| Compound | Space group | System | Method | Remark | Result | experiment |
|---|---|---|---|---|---|---|
| Ba3Lu4O9 | R32 | -1% biaxial strain in the (0001) plane | PBEsol | - | lowest optical phonon at the zone centre (negative if imaginary) 10.17 cm⁻¹; mean electronic relative permittivity 4.442; long-wavelength refractive index (mean over directions) 2.108; birefringence (extraordinary less ordinary index) 0.058 | - |
| Ba3As2Sb | P-62m | - | optB88-vdW | doubtful: the gap is so narrow that the bands may be crossed or inverted | calculated smallest direct gap 0.340 eV | - |
| Hf2CdC | R3m | - | HSE03 | - | density of states within about 0.2 eV of the Fermi level 0.440 states/eV per atom; mean Fermi velocity 4.467 10⁵ m/s | - |
| wurtzite carborundum | - | - | M08-SO | - | calculated band gap 5.42 eV | band gap = 3.2 eV (2H) |
| CaAg3Ga2 | Cmmm | (001) biaxial strain, ε = +1% | HISS | - | density of states within about 0.2 eV of the Fermi level 0.260 states/eV per atom; energy relative to the unstrained cell 1.679 meV/atom; mean in-plane stress, positive in tension 1.301 GPa | - |
| Sr2Se3 | I4_1md | pressurized to 1 GPa | HSE06 | - | lattice constant a 5.901 Å; lattice constant c 15.91 Å; density 4.941 g/cm³; mean distance to the nearest neighbour 2.786 Å; shortest distance from Se to its first shell of neighbours 2.382 Å; longest distance from Se to its first shell of neighbours 3.207 Å | - |
| LaNiSn | P6_3/mmc | - | r2SCAN | doubtful: it relaxed to a cell whose proportions differ from the given one's by over 8% | volume 24.5 Å³/atom | - |
| CsCP | R3m | - | HSE06 | - | electron effective mass 1.28 m_e | - |
| Mg2Zn2Se3Te | C2 | - | MACE-MPA-0 (machine-learned potential) | - | bulk modulus 47 GPa | - |
| Ag3IrAu2 | P4/mmm | - | PET-OMAD-S (machine-learned potential) | - | volume 16.2 Å³/atom | - |
| strontium tellurate (SrTeO4) | P2/c | - | HSE06 | - | calculated smallest direct gap 3.578 eV | - |
| Pt3Si2 | P-3m1 | keeping the Ir3Si2 lattice | PBEsol | - | resistivity times mean free path, ρλ (along c) 8.190 10⁻¹⁶ Ω m² | - |
| TiNb2WN4 | P3m1 | - | HSE06 | - | formation energy -1.12 eV/atom | - |
| Na2HfTeO6 | R-3 | - | HSE06 | - | lowest optical phonon at the zone centre (negative if imaginary) 80.98 cm⁻¹ | - |
| TiIrCuGa | F-43m | - | MACE-MPA-0 (machine-learned potential) | without LO-TO splitting | highest zone-center phonon 214 cm-1 | - |
| Ti6O | P-31m | -1% axial strain in the [11-20] direction | HISS | - | density of states within about 0.2 eV of the Fermi level 0.437 states/eV per atom; energy relative to the unstrained cell 1.006 meV/atom; uniaxial stress, positive in tension -2.292 GPa | - |
| In2Se2BrI | Cm | - | RS-DDH | - | calculated band gap 2.83 eV | - |
| Ti4GePN2 | P-6m2 | on the lattice of V4GePN2 | r²SCAN+rVV10 | - | density of states within about 0.2 eV of the Fermi level 0.390 states/eV per atom | - |
| GdOCl | P4/nmm | - | HSE06 | - | lowest optical phonon at the zone centre (negative if imaginary) -192.1 cm⁻¹ | - |
| In4BiSb2Se | I-42m | (100) biaxial strain, ε = +2% | BEEF-vdW | - | density of states within about 0.2 eV of the Fermi level 0.284 states/eV per atom; energy relative to the unstrained cell 3.238 meV/atom; mean in-plane stress, positive in tension 0.664 GPa | - |
| Ag3Cd | Pm-3m | - | WC | - | volume 17.6 Å³/atom | - |
| ordered Mg0.75Hg0.25Te | Cmmm | - | SCAN | - | density of states within about 0.2 eV of the Fermi level 0.257 states/eV per atom | - |
| Cd2SnSe3S | Cm | - | HSE06 | doubtful: it includes the strain energy of another functional's geometry | energy of mixing from Cd2SnSe4 and Cd2SnS4 in the I-42m structure 1.588 meV/atom | - |
| SnHf2SiO8 | P2/m | - | MACE-MPA-0 (machine-learned potential) | - | volume 11.4 Å³/atom | - |
| CSi3Ge4 | P3m1 | - | PET-OMat-S (machine-learned potential) | - | formation energy 0.28 eV/atom | - |
| HfNi2Si2 | I4/mmm | pressurized to 10 GPa | SCAN | - | density of states within about 0.2 eV of the Fermi level 0.504 states/eV per atom | - |
| HfMnAu4 | P4/mmm | pressurized to 16 GPa | HSE12s | - | density of states within about 0.2 eV of the Fermi level 0.247 states/eV per atom; spin polarisation near the Fermi level 18.28 %; largest spin moment on one atom 4.522 μB | - |
| TiTa2Mo5 | I4/mmm | - | PET-OMat-S (machine-learned potential) | - | formation energy -0.13 eV/atom | - |
| Ba2BiTaO6 | C2/m | - | DD-RSH-CAM | - | calculated smallest direct gap 4.309 eV | Ba2BiTaO6 (R-3): band gap = 3.2 eV (film, 40 nm, optical absorption) |
| InGa4P4Sb | R3m | - | PBEsol | - | bulk modulus 71 GPa | - |
| MgFe2O3 | C2/m | pressurized to 4.5 GPa | PET-OMat-S (machine-learned potential) | not the ground state; doubtful | highest zone-centre vibration of the computed cell 527.7 cm⁻¹ | - |
| PtFe2 | Fm-3m | - | MACE-MPA-0 (machine-learned potential) | without LO-TO splitting | highest zone-center phonon 198 cm-1 | - |